Simulation summary

Crystal, Space group, Case, Method, Volume [Å³/atom], observed
AgInSeS, I212121, -, PBE, 27.0, -
AlCoSeTe, #156, -, PBEsol, 18.8, -
C14 ScFe2, P63/mmc, -3% biaxial strain in the (10-10) plane, PET-OMat-S (machine-learned potential), 13.4, unstrained ScFe2 (Fd-3m): volume 14.53 Å³/atom (diffraction)
GePdTi, #189, "(0001) biaxial strain, ε = -1%", PBEsol, 15.1, "unstrained GePdTi (P-62m): volume 15.52 Å³/atom (293 K, diffraction)"